DFT results

Compound	Symmetry	Case	Method	Result	expt.
tetragonal Al2CuAgTe4	I-4	-	r2SCAN and r2SCAN+rVV10	ordinary refractive index 2.863; n_c 2.848	-
monoclinic CaO2	C2/c	free holes	r2SCAN+SOC	S at carrier concentration 1e+18 cm⁻³ and T = 300 K 743 uV/K; S at carrier concentration 1e+19 cm⁻³ and T = 300 K 545 uV/K; S at carrier concentration 1e+20 cm⁻³ and T = 300 K 348 uV/K; S at carrier concentration 1e+21 cm⁻³ and T = 300 K 162 uV/K	-
hexagonal ReK2H9	P-62m	-	DFT (r2SCAN)	maximum polar LO phonon wavenumber 2034 cm^-1	-
tetragonal Zn5SeS4	I-4m2	free holes	r2SCAN+SOC	S at carrier concentration 1e+18 cm⁻³ and T = 300 K 511 uV/K; S at carrier concentration 1e+19 cm⁻³ and T = 300 K 321 uV/K; S at carrier concentration 1e+20 cm⁻³ and T = 300 K 167 uV/K; S at carrier concentration 1e+21 cm⁻³ and T = 300 K 62 uV/K	-
manganotantalite (Ta2MnO6)	-	-	r2SCAN+U	volume 12 Å³/atom	volume = 11.71 Å³/atom (diffraction)
monoclinic Al2CaO4	P21	-	hybrid DFT (HSE06)	optical permittivity ε_opt 2.69; optical index n 1.64; Δn 0.014; below-bandgap Fresnel reflectance 0.059; electronic polarizability 7.67 Å³ per formula unit	Al2CaO4 (P21/c): refractive index = 1.643 (at 589 nm), size of the birefringence = 0.02 (single crystal, at 589 nm)
clinohedrite (CaZnSiO4·H2O)	-	-	DFT (r2SCAN)	optical permittivity ε_opt 2.86; ε_ionic 4.52; optical index n 1.69; Δn 0.004; below-bandgap Fresnel reflectance 0.066; electronic polarizability 9.74 Å³ per formula unit	refractive index = 1.667 (clinohedrite, at 589 nm, single value for biaxial crystal), size of the birefringence = 0.007 (clinohedrite, single crystal, at 589 nm)
rhombohedral NiCo2V	R-3m	-	DFT (r2SCAN)	pressure coefficient of the highest-frequency mode 3.3 cm-1/GPa; γ_i of the highest-frequency mode 2.08; lowest mode Grüneisen constant from 50 cm-1 upwards 1.38; volumetric elastic modulus 202 GPa	-